Computed values

According to r²SCANh, Cu2ZnSiS4 [Pmn21] has a calculated least direct gap of 2.53 eV. As measured, it has a smallest direct gap of 3.32 eV (wurtz-stannite, 300 K).
At the r²SCANh level, LaNi<sub>12</sub>B<sub>6</sub> [#36] shows a lattice constant a of 9.507 Å, a lattice constant b of 7.329 Å and a lattice constant c of 10.973 Å. When it is measured, a = 9.598, b = 7.414, c = 11.075 Å (diffraction, on the paper's own axes).
At the RPBE level, BaY<sub>2</sub>CuO<sub>5</sub> [#62] shows a spin moment of Cu of 0.55 μB. In experiments on BaY2CuO5 (Pnma), the ordered moment is 0.55 μB (orthorhombic Pnma, for Cu, neutron diffraction).
According to LAK, Y3Ga5O12 [Ia-3d] (on the r2SCAN structure) has a calculated least direct gap of 4.52 eV. Experimentally, it has an optical gap of 5.93 eV (8 K, host exciton peak).
At the r²SCAN0 level, Gd-211 (BaGd<sub>2</sub>CuO<sub>5</sub>) shows a lattice constant a of 12.268 Å, a lattice constant b of 5.700 Å and a lattice constant c of 7.206 Å. In the lab, BaGd2CuO5 (Pnma) shows a = 12.321, b = 5.724, c = 7.226 Å (diffraction, on the paper's own axes).
At the HSEsol level, Si-I shows an isotropic shear modulus of 68.2 GPa, an isotropic Young's modulus of 167 GPa, an isotropic Poisson's ratio of 0.225, an elastic constant C11 of 171 GPa, an elastic constant C12 of 66.0 GPa and an elastic constant C13 of 66.0 GPa. Experiment gives Si (Fd-3m) a shear modulus of 66.2 GPa, a Young's modulus of 169 GPa (single crystal, bulk crystal), a Poisson's ratio of 0.279, a C11 of 167.4 GPa (single crystal, 298 K), a C12 of 63.94 GPa (diamond, single crystal) and a C13 of 63.9 GPa (single crystal, literature standard; sample axes, axes 1 and 2 not cube axes).
At the r²SCAN level, Ni2MnIn [Fm-3m] shows a lattice constant a of 6.031 Å. Experimentally, it has a = 6.069 Å (cubic L2_1 austenite, powder, 300 K, XRD).
According to LDA, Cs<sub>3</sub>Bi<sub>2</sub>I<sub>6</sub>Cl<sub>3</sub> [#164] has a lattice constant a of 8.029 Å and a lattice constant c of 9.695 Å. Measurements on Cs3Bi2I6Cl3 (P-3m1) find a = 8.244, c = 10.034 Å (trigonal layered <111> halide perovskite, 300 K, synchrotron powder XRD refinement).